Calculated properties

## D023 MnPd3 in I4/mmm
rMS-RPBEl results
average DOS within approximately ±0.2 eV of the Fermi level: 0.802 states/eV per atom
spin polarisation of the electronic states near the Fermi level: -15.18 %
highest spin moment of any atom: 4.135 Bohr magnetons
expt.: ordered moment 4 μB (for Mn, give or take 0.2, by neutron diffraction, on a polycrystal)

## RbCaCl$_3$ in No. 127
BEEF-vdW results
electron effective mass: 0.44 mₑ

## PdPtSe$_2$O$_6$ in No. 2, [001] axis strained uniaxially by -2%
r²SCAN+rVV10 results
a: 3.942 Å
unit-cell edge length b: 5.872 Å
lattice constant c: 6.498 Å
mass per unit volume: 6.148 g/cm^3
mean nearest-neighbor separation: 1.788 Å
shortest Pd nearest-neighbour distance: 2.018 Å

## NiRe$_2$O$_8$ in No. 147, ↑↑↓
DFT-LDA results
magnetic moment: 0.06 Bohr magnetons per atom

## Sr$_2$PbO$_4$ in No. 14
r2SCAN meta-GGA results
electron effective mass: 0.46 mₑ

## ordered Ta$_{0.5}$Nb$_{0.5}$ in No. 123
DFT-LDA results
remark: doubtful: it includes the strain energy of another functional's geometry
energy per atom referenced to the Fd$\bar{3}$m atomic arrangement: -2.377 meV per atom

## ordered Sn$_{0.125}$Si$_{0.875}$ in No. 121
DFT (PBEsol) results
volume per atom: 21.6 Å^3/atom

## HfInSn in No. 63
r2SCAN meta-GGA results
mass per unit volume: 10.26 g/cm^3
mean nearest-neighbor separation: 2.954 Å
a: 4.150 Å
unit-cell edge length b: 15.38 Å
lattice constant c: 4.176 Å
average nearest-neighbor distance at the 12-coordinate Hf site: 3.181 Å

## MgCo$_2$B$_2$ in No. 139
HSE06 hybrid DFT results
remark: without LO-TO splitting
highest phonon wavenumber at q = 0 (without LO–TO splitting): 581 1/cm

## TaMo$_2$W$_3$Al$_2$ in No. 5
r2SCAN meta-GGA results
volume per atom: 15.6 Å^3/atom

## Mn$_2$Pd$_3$Ni$_5$ in No. 123
MACE-MPA-0 (machine-learned potential) results
enthalpy of formation: -0.01 eV/atom

## Mn$_5$Ni in No. 194
MACE-MPA-0 (machine-learned potential) results
C$_{44}$: 68.34 GPa
polycrystalline Poisson's ratio ν (Hill average): 0.275
longitudinal wave velocity of the polycrystalline aggregate: 5.614 km s⁻¹
v$_t$ (polycrystal): 3.125 km s⁻¹
Debye temperature from elastic constants: 453.1 K

## MgScNO in No. 57, at 6 GPa
DFT (PBEsol) results
remark: doubtful
orientationally averaged effective hole mass (harmonic average): 0.480 mₑ

## PtAuSb$_2$ in No. 164, same cell size and shape as PtAuBi$_2$
DFT-LDA results
average DOS within approximately ±0.2 eV of the Fermi level: 0.477 states/eV per atom
Fermi-surface average of v$_F$: 6.189 10⁵ m/s

## TaTiCo$_6$ in No. 25
DFT (PBEsol) results
maximum first-shell bond length around titanium: 2.624 Å

## Lu$_2$Co$_3$NiSi$_4$ in No. 72, Ibam ordering, 25% unlike pairs
BEEF-vdW results
average DOS within approximately ±0.4 eV of the Fermi level: 0.623 states/eV per atom

## Xe in Im-3m, at 1.5 GPa
HISS results
theoretical min. direct gap: 7.930 eV
median ħω of optical transitions: 11.40 eV
expt.: Xe (fcc, Fm-3m) at ambient pressure: band gap 9.3 eV

## ordered Hf$_{0.5}$Zr$_{1.5}$MoSi$_2$ in No. 38, -1% (001) biaxial strain
r2SCAN meta-GGA results
volume per atom: 16.8 Å^3/atom

## Sr$_3$MnN$_3$ in No. 176, -0.5% (0001) biaxial strain
PBEsol+DMFT results
highest long-lived on-site d-electron moment in the paramagnetic (PM) phase: 1.773 Bohr magnetons
instantaneous d-shell moment (maximum over sites): 2.324 Bohr magnetons
ratio of the quasiparticle effective mass to the band mass: 3.202

## PdSnSe$_3$ in No. 12
DD-RSH-CAM results
theoretical E$_g$: 1.54 eV

## Na$_3$CrCl$_6$ in No. 163
PET-OMat-S (machine-learned potential) results
volume per atom: 25.1 Å^3/atom

## Ca2RuBiO6 in Fm-3m
MVS results
magnetic moment: 0.30 Bohr magnetons per atom

## Co$_2$NiAl$_5$ in No. 107, [100] axis strained uniaxially by -2.4%
EAM (force field) results
volume per atom: 12.2 Å^3/atom

## HfPdAs in P-62m
AM05 results
average DOS within approximately ±0.2 eV of the Fermi level: 0.604 states/eV per atom

## TaRu in P4/nmm
r2SCAN meta-GGA results
mean nearest-neighbor separation: 2.623 Å
a: 3.154 Å
lattice constant c: 6.438 Å
average nearest-neighbor distance at the 14-coordinate Ru site: 2.939 Å

## Na2PtC6N6 in P-31m
HSE06 hybrid DFT results
remark: doubtful
electron effective mass: 3.34 mₑ

## KMnCl3 in Pm-3m
DFT (PBEsol) results
remark: doubtful
electron effective mass: 2.60 mₑ

## A15 Cr$_3$Ge, [111] axis strained uniaxially by +0.5%
AM05 results
average DOS within approximately ±0.2 eV of the Fermi level: 0.748 states/eV per atom
strain energy per atom: 0.309 meV per atom
uniaxial stress (tension positive): 1.736 GPa

## PbSnZn$_2$S$_4$ in No. 160
DFT-LDA results
average DOS within approximately ±0.2 eV of the Fermi level: 0.074 states/eV per atom

## SrMnSi in P4/nmm
DFT (PBEsol) results
lowest optical phonon frequency at Γ (imaginary shown as negative): 88.27 1/cm

## diamond-cubic Ge in Fd-3m
GFN1-xTB (tight binding) results
bulk modulus B: 69 GPa
expt.: bulk modulus 77.2 GPa (diamond, 298 K)

## C18H10Cl2N2O4 in P21/c
optPBE-vdW results
remark: without LO-TO splitting
highest phonon wavenumber at q = 0 (without LO–TO splitting): 3135 1/cm